At the WC level, Ga₂AlSbN₂As₂ [P3m1, #156] shows a formation energy of -0.20 eV/atom. At the revTPSS level, BaPb₇Zn₄S₁₂ [Pm, #6] (remark: doubtful: it includes the strain energy of another functional's geometry) shows a formation energy of -0.71 eV/atom. According to SevenNet-0 (machine-learned potential), SnTi₃O₈ [P4̄, #81] has a formation energy of -2.64 eV/atom. According to DFT-LDA, scandium tantalate [Cmc2₁, #36] (remark: doubtful: it includes the strain energy of another functional's geometry) has a formation energy of -3.44 eV/atom. At the revPBE level, PtIn2 [Fm-3m] shows a formation energy of -0.47 eV/atom. At the SevenNet-l3i5 (machine-learned potential) level, MnCo₇ [P4/mmm, #123] shows a formation energy of 0.05 eV/atom. According to r2SCAN meta-GGA, Zr3GeSn2 [Cm] has a formation energy of -0.50 eV/atom. When Pd2In3 (P-3m1) is measured, the formation enthalpy is -285 kJ/mol, or -0.591 eV per atom (at 300 K, by direct drop calorimetry). According to LAK, Pd2In3 [P-3m1] (remark: doubtful: it includes the strain energy of another functional's geometry) has a formation energy of -0.44 eV/atom. According to MACE-MPA-0 (machine-learned potential), CrNiCl3Br3 [R3] (remark: doubtful: it includes the strain energy of another functional's geometry) has a formation energy of -0.80 eV/atom. According to r2SCAN meta-GGA, cristobalite-type BAsO4 [I-4] has a formation energy of -1.83 eV/atom. According to MACE-MPA-0 (machine-learned potential), TaMo2B6 [P6/mmm] has a formation energy of -0.40 eV/atom. At the GGA-PBEsol level, PtRu3Ge2Si2 [Amm2] (remark: doubtful: it includes the strain energy of another functional's geometry) shows a formation energy of -0.34 eV/atom. At the GGA-PBE level, Ag₄PdNiSn₂ [Pm, #6] (remark: doubtful: it includes the strain energy of another functional's geometry) shows a formation energy of -0.03 eV/atom. At the RPBE level, Mg₂TiSiO₆ [R3, #146] (remark: doubtful: it includes the strain energy of another functional's geometry) shows a formation energy of -2.57 eV/atom. According to AM05, NbAl₂ [Fm3̄m, #225] has a formation energy of 0.56 eV/atom. At the DFT-LDA level, RhIrO₄ [Cmmm, #65] (remark: doubtful: it includes the strain energy of another functional's geometry) shows a formation energy of -1.24 eV/atom. At the PBE+D3(BJ) level, Hg₂AsI [R3m, #160] shows a formation energy of -0.12 eV/atom. At the r2SCAN+rVV10 level, HfTa [R-3m] (remark: doubtful: it includes the strain energy of another functional's geometry) shows a formation energy of 0.22 eV/atom. As measured, VN (Fm-3m) has a formation enthalpy of -217.1 kJ/mol (298.15 K). At the GGA-PBEsol level, rock-salt vanadium nitride [Fm3̄m, #225] shows a formation energy of -1.41 eV/atom. At the revTPSS level, ZrSi₅C₃Ge₃ [P3m1, #156] (remark: doubtful: it includes the strain energy of another functional's geometry) shows a formation energy of 0.18 eV/atom. At the PBE+D3(BJ) level, ScSb₃Se₃Te₃ [Cm, #8] shows a formation energy of -0.49 eV/atom. According to DFT-LDA, AlB₃N₃Sb [P3m1, #156] has a formation energy of -0.73 eV/atom. At the GGA-PBEsol level, carbon dioxide [P3₁21, #152] shows a formation energy of -0.90 eV/atom. According to GGA-PBEsol, K₄BeP₂ [R3̄m, #166] has a formation energy of -0.36 eV/atom. According to r2SCAN meta-GGA, ordered InAs₀.₅Sb₀.₅ [P4̄m2, #115] has a formation energy of -0.30 eV/atom. According to GGA-PBEsol, Co₆ZnGeC₂ [P4/mmm, #123] has a formation energy of -0.07 eV/atom. At the GGA-PBE level, lead metastannate [I4/m, #87] shows a formation energy of -1.36 eV/atom. At the GGA-PBEsol level, Cs₂SnGeBr₃Cl₃ [Pmmm, #47] shows a formation energy of -1.37 eV/atom. According to LAK, PtNi₃ [Cmmm, #65] (remark: doubtful: it includes the strain energy of another functional's geometry) has a formation energy of -0.10 eV/atom. At the GGA-PBE level, B₂NSb [R3m, #160] shows a formation energy of 0.78 eV/atom. According to GGA-PBE, La2YAlO6 [P-6m2] has a formation energy of -3.30 eV/atom. According to GGA-PBE, ordered Si₀.₅Sn₀.₅ [Imm2, #44] has a formation energy of 0.16 eV/atom.